First-principles data

formula & space group & system & method & result & lab value \\
\hline
AuCu3-type YPt$_{3}$ & - & - & the Boltzmann equation for a metal (on r2SCAN's electron-phonon coupling, with PBEsol's spin-orbit correction) & conduction-electron mean free path at room temperature calculated with r2SCAN plus any correction for spin-orbit interaction 9.2 nm; intrinsic (phonon-limited) resistivity ρ$_{e}$-ph at room temperature (r²SCAN plus SOC correction, if any) 17.54 μΩ·cm; electrical resistivity of a square nanowire 8 nm wide at room temperature (r2SCAN, with any SOC correction) 29.2 μΩ·cm; Drude relaxation time at room temperature (r2SCAN, with any spin-orbit correction) 13.3 fs; ρ$_{max}$/ρ$_{min}$ over directions (r2SCAN, SOC-corrected where applicable) 1.00; ρ$_{ph}$(300 K) along the best-conducting direction (r2SCAN, SOC-corrected where applicable) 17.54 μΩ·cm & - \\
Rb$_{2}$Cd(CO$_{3}$)$_{2}$ & R$\bar{3}$m & - & an optimally tuned hybrid with spin-orbit coupling & calculated band-gap energy 7.01 eV & - \\
α-BaZn2As2 & Pnma & - & r2SCAN+rVV10 & E$_{form}$ -0.85 eV atom⁻¹ & - \\
Ti$_{3}$Al$_{2}$ (01$\bar{1}$5) surface & R$\bar{3}$m & - & DFT-r2SCAN & WF 4.42 eV & - \\
MnCo & Pm$\bar{3}$m & - & DFT-PBEsol & average phonon-limited current spin polarization 1 %; largest phonon-limited transport spin polarisation along any direction 1 %; magnitude of the mean phonon-limited current spin polarization 1 %; minimum eigenvalue of the electron-phonon resistivity tensor ρ$_{e}$-ph at room temperature 7.52 μΩ·cm & - \\
Cd$_{2}$Zn & Fm$\bar{3}$m & - & DFT-r2SCAN & magnetic moment 0.00 μ_B/atom & - \\
Ag$_{3}$ZnF$_{6}$ & P2$_{1}$/c & - & DFT-HSE06 & calculated band-gap energy 1.58 eV & - \\
ScInTe$_{3}$ (10$\bar{1}$7) surface & R3m & - & DFT-r2SCAN & surface formation energy 0.38 J/m2 & - \\
hexagonal close-packed Pd (10$\bar{1}$0) surface & - & - & DFT-r2SCAN & WF 5.09 eV & Pd (Fm-3m): work function 5.12 eV (given as minus the chemical potential of the bulk metal) \\
Co$_{4}$Ni$_{3}$ & R3 & - & r2SCAN+rVV10 & compression modulus 231 GPa & - \\
Sn$_{4}$As$_{3}$ & R$\bar{3}$m & - & Ziman's formula (on r2SCAN's electron-phonon coupling, with PBEsol's spin-orbit correction) & (1/ρ)(dρ/dT) of the phonon-limited resistivity at room temperature in r2SCAN with any SOC correction 0.349 % per K & - \\
Sn2Te3 & Pnma & - & DFT-r2SCAN & mass density 6.01 g/cm³; E$_{compound}$ − E$_{competing}$ phases 38 meV atom⁻¹; cohesive energy E$_{c}$ 2.85 eV atom⁻¹ & - \\
MoSb$_{2}$O$_{6}$ & P$\bar{1}$ & - & r2SCAN+rVV10 & mass density 5.77 g/cm³; E$_{compound}$ − E$_{competing}$ phases -6 meV atom⁻¹; cohesive energy E$_{c}$ 4.96 eV atom⁻¹ & - \\
langasite-type Ba$_{3}$Ga$_{3}$TaSi$_{2}$O$_{14}$ & - & - & DFT-r2SCAN & cell volume per atom 14.3 Å3/atom & volume 14.17 Å³/atom (298 K, diffraction) \\
La$_{2}$BC & C2/m & - & DFT-r2SCAN & E$_{form}$ -0.41 eV atom⁻¹ & - \\
ordered ZnTe$_{0.5}$Se$_{0.5}$ & P$\bar{4}$m2 & - & DFT-r2SCAN & lattice thermal conductivity along the a axis at room temperature from the Boltzmann transport equation with r2SCAN 12.91 W/(m·K); lattice thermal conductivity along the b axis at room temperature (BTE, r2SCAN) 12.91 W/(m·K); c-axis lattice thermal conductivity at room temperature from the Boltzmann transport equation with r2SCAN 11.79 W/(m·K); r2SCAN BTE mean free path Λ$_{50}$ at 50% thermal conductivity accumulation at room temperature 124.2 nm; Tr(κ$_{L}$)/3 of the isotopically pure material at room temperature (BTE, r2SCAN functional) 13.05 W/(m·K); τ$_{4ph}$⁻¹/τ$_{tot}$⁻¹ for heat-carrying modes (r2SCAN-BTE, T = 300 K) 16.5 % & - \\
Tl$_{4}$As$_{2}$S$_{5}$ & Cm & wavelength: 2090 & crystal optics for second-harmonic generation (r2SCAN+rVV10's bands, shifted to HSE06's gap) & walk-off angle ρ for the best phase-matched direction at 2090 nm 5.2 deg; birefringence at 2090 nm 0.250; shortest wavelength generated by phase-matched frequency doubling 860 nm & - \\
rhombohedral Al$_{4}$C$_{3}$ & - & - & DFT-HSE06 & high-frequency dielectric constant 7.03; frequency of the softest optical mode at the Brillouin-zone center 178 cm⁻¹; maximum zone-center phonon frequency with LO-TO splitting 891 cm⁻¹ & - \\
MgP$_{2}$O$_{6}$ (110) surface & C2/c & - & DFT-r2SCAN & IP 7.81 eV & - \\
Zr$_{4}$FePt & I422 & - & r2SCAN, with independent particles & film k at 365 nm 2.69; 365 nm refractive index (RI) of the film 2.05 & - \\
ZnBe3Se4 & P-43m & - & DFT-r2SCAN & r2SCAN Boltzmann-transport lattice thermal conductivity κ$_{l}$ along the best-conducting direction at room temperature 28.82 W/(m·K) & - \\
HfGeO4 & I41/a & - & DFT-HSE06 & calculated band-gap energy 6.25 eV & - \\
PrMg$_{5}$ & P6/mmm & - & isotropic Eliashberg theory in r2SCAN & isotropic Eliashberg T$_{c}$ 0.7 K & - \\
ordered Cd$_{0.5}$Zn$_{0.5}$Te & I$\bar{4}$2d & - & derived from AMSET without the carriers' screening of phonons (r2SCAN's bands fitted to HSE06's, with spin-orbit coupling), and from the phonons' Boltzmann equation (r2SCAN) & maximum p-type thermoelectric figure of merit at 900 K (κ$_{L}$ scaled from 300 K) 0.645 & - \\
Lu$_{2}$Ir$_{3}$Si$_{5}$ & Ibam & - & DFT-r2SCAN & r2SCAN logarithmically averaged phonon energy ħω_log 15.2 meV; defect-free London length λ$_{L}$ with the r2SCAN functional 94 nm; intrinsic coherence length ξ$_{0}$ from r²SCAN 192 nm; spread of SC gap Δ(k) over the FS, r2SCAN 22 %; twice the first moment of the Eliashberg function α²F(ω) in r2SCAN 285 meV² & - \\
AgScW$_{2}$O$_{8}$ & C2/m & - & r2SCAN with independent particles and HSE06's gap, at long wavelengths & long-wavelength birefringence in the independent-particle approximation 0.052; index of refraction n(λ → ∞) at the independent-particle level 2.21 & - \\
Ca$_{3}$Rh$_{2}$Bi$_{3}$ & Cmcm & - & DFT-PBEsol & cell volume per atom 24.9 Å3/atom & - \\
MnFeGa & Pnma & - & DFT-r2SCAN & compression modulus 125 GPa & - \\
CaLaPt$_{2}$P$_{2}$ & P$\bar{6}$m2 & - & DFT-r2SCAN & magnetic moment 0.00 μ_B/atom & - \\
MoAlGe & P3$_{2}$12 & - & DFT-r2SCAN & cell volume per atom 14.9 Å3/atom & - \\
SrZn2As2 & P-3m1 & - & DFT-HSE06 & calculated E$_{g}$^dir 1.14 eV; calculated band gap including spin-orbit coupling 1.03 eV & - \\
Sc2PdIn8 & P4/mmm & - & DFT-r2SCAN & mass density 7.52 g/cm³; E$_{compound}$ − E$_{competing}$ phases 8 meV atom⁻¹; cohesive energy E$_{c}$ 3.27 eV atom⁻¹; Fermi-level density of states 0.38 per eV per atom & - \\